Computed values

Q: What does HSE06 give for ZnMgC<sub>2</sub>N<sub>4</sub> in I2<sub>1</sub>2<sub>1</sub>2<sub>1</sub>?
A: The average bond length from Mg to its 4 closest atoms is 2.061 angstrom.

Task: estimate the r²SCAN+D3(BJ) result for Cl substituting for O in Bi3Se3O in P63/m (1 in 4) (remark: doubtful).
Answer: electronic density of states near the Fermi level (within about 0.4 eV) 0.278 states/eV per atom

Task: estimate the r²SCAN+rVV10 result for a neutral Y vacancy in ScYB<sub>4</sub> in P6/mmm (24-atom cell, from the pure elements).
Answer: E<sub>form</sub> 4.19 eV

Task: estimate the r²SCAN+rVV10 result for MoCuO<sub>4</sub>(110) surface in Cmcm (14.4 Å film).
Answer: ionisation energy 5.65 eV

Task: estimate the HSE06 result for Cd<sub>2</sub>Rb<sub>2</sub>OS<sub>2</sub> in P-1.
Answer: theoretical energy gap 2.73 eV

Task: estimate the HSE06 result for Zr substituting for Sn in ilmenite CdSnO3 in R-3 (25% Zr).
Answer: cell length a 5.485 angstrom, c 15.04 angstrom, average bond length at the dopant site (6 nearest neighbors) 2.106 angstrom and relative change in mean atomic volume 0.615 %

Q: What does r2SCAN give for the (110) surface of RuNi2Cu in P4/mmm (3.6 Å film)?
A: The work function φ is 4.91 eV.

Task: estimate the r²SCAN+D4+SOC result for InZn<sub>2</sub>LaMg(100) surface in I-4m2 (8.8 Å film) (remark: doubtful).
Answer: electronic density of states near the Fermi level (within about 0.2 eV) 0.569 states/eV per atom

Task: estimate the PBEsol result for PbGeGa2F10 in C2 (remark: doubtful).
Answer: m<sub>h</sub>* (harmonic average over directions) 5.215 m_0

Task: estimate the PBEsol+SOC result for N incorporated on the O sublattice (site 3 of 3) in ZrY<sub>2</sub>O<sub>5</sub> in C2/c (1 in 20).
Answer: cell spin magnetic moment 1 μB, highest spin magnetic moment among all atomic sites 0.503 μB and largest magnitude of the atomic orbital moment μ<sub>L</sub> 0.001 μB

Q: What does PBEsol give for ordered RuGe<sub>0.5</sub>Si<sub>0.5</sub> in P2<sub>1</sub>?
A: The bulk modulus B<sub>0</sub> is 213 GPa.

Task: estimate the HISS result for Nb<sub>2</sub>TiCN<sub>2</sub>(110) surface in I4/mmm (4.3 Å film).
Answer: theoretical energy gap 0.00 eV

Q: What does r2SCAN give for CuPt<sub>3</sub>(110) surface in P4/mmm (3.9 Å film)?
A: The specific surface energy is 2.13 J m⁻².

Q: What does HISS give for Co<sub>3</sub>Ru(11-20) surface in P-6m2 (6.4 Å film)?
A: The electronic density of states near the Fermi level (within about 0.2 eV) is 0.230 states/eV per atom, the spin polarization around the Fermi energy is -11.22 % and the highest spin magnetic moment among all atomic sites is 2.220 μB.

Q: What does HSE12 give for Pd<sub>7</sub>YSi<sub>2</sub>(100) surface in I4/mmm (4.0 Å film)?
A: The electronic density of states near the Fermi level (within about 0.2 eV) is 0.315 states/eV per atom.

Q: What does vdW-DF-C09 give for the (10-10) surface of Mg5Y in R32 (8.0 Å film)?
A: The work function φ is 2.68 eV.

Q: What does PBEsol give for Cu<sub>2</sub>BaP<sub>4</sub>(010) surface in Fddd (10.0 Å film)?
A: The work function φ is 3.79 eV.

Task: estimate the MVS result for TlLaSeTe(11-20) surface in R3m (4.5 Å film).
Answer: ionisation energy 5.27 eV

Task: estimate the PET-MAD-S 1.6+D3(BJ) (machine-learned potential) result for a neutral Cl vacancy (site 1 of 2) in gamma-PbCsCl<sub>3</sub> (40-atom cell, from the pure elements).
Answer: E<sub>form</sub> 3.70 eV

Task: estimate the rVV10 result for a 2D form of PtSn<sub>2</sub>HfSe<sub>8</sub> in Cm (2 layers).
Answer: ionisation energy 5.79 eV

Measurements on SiO2 (P42/mnm) find a volume of 7.77 Å³/atom (300 K, diffraction).
Task: estimate the r²SCAN+D3(BJ) result for stishovite (SiO2) in P42/mnm.
Answer: mean atomic volume 7.7 Å³ per atom

Task: estimate the HSE06 result for CuAgCo<sub>2</sub>(11-20) surface in R-3m (5.2 Å film).
Answer: work function φ 4.04 eV

Task: estimate the HSE06 result for Mn<sub>3</sub>Ge(311) surface in Pm-3m (6.5 Å film).
Answer: electronic density of states near the Fermi level (within about 0.2 eV) 0.422 states/eV per atom, spin polarization around the Fermi energy -5.57 % and highest spin magnetic moment among all atomic sites 4.045 μB

Task: estimate the BEEF-vdW result for Ca2LaFe3O9 in P-3m1.
Answer: electronic density of states near the Fermi level (within about 0.4 eV) 0.341 states/eV per atom, spin polarization around the Fermi energy -49.01 % and highest spin magnetic moment among all atomic sites 2.824 μB

Task: estimate the HISS result for Pt<sub>3</sub>TaMg<sub>2</sub> in P4/mmm.
Answer: electronic density of states near the Fermi level (within about 0.2 eV) 0.321 states/eV per atom

Q: What does PBE0 give for a neutral As vacancy (site 1 of 3) in Ga<sub>3</sub>NAs<sub>2</sub> in Pmm2 (24-atom cell) (remark: doubtful)?
A: The cell spin magnetic moment is 0.000 μB and the highest spin magnetic moment among all atomic sites is 0.000 μB.

Task: estimate the r2SCAN result for ordered Mg<sub>0.5</sub>Zn<sub>0.5</sub>O in P-4m2.
Answer: cell length a 3.232 angstrom and c 9.052 angstrom

Q: What does r2SCAN give for Ti6MoCo5 in Immm?
A: The net magnetization is 0.25 Bohr magnetons per atom.

Task: estimate the r²SCAN+rVV10 result for a 2D form of Ge<sub>2</sub>ZrF<sub>8</sub> in C2/m (2 layers) (remark: doubtful).
Answer: m<sub>h</sub>* (harmonic average over directions) 1.610 m_0

Q: What does PBEsol give for Mo<sub>8</sub>W<sub>2</sub>Nb(100) surface in C2/m (5.6 Å film)?
A: The work function φ is 3.95 eV.

Q: What does PBEsol give for the (100) surface of LiZnPO4 in I-4 (7.1 Å film)?
A: The ionisation energy is 7.68 eV.

Q: What does PBEsol give for NiCo<sub>4</sub>Fe(11-20) surface in P3m1 (4.9 Å film)?
A: The net magnetization is 1.76 Bohr magnetons per atom.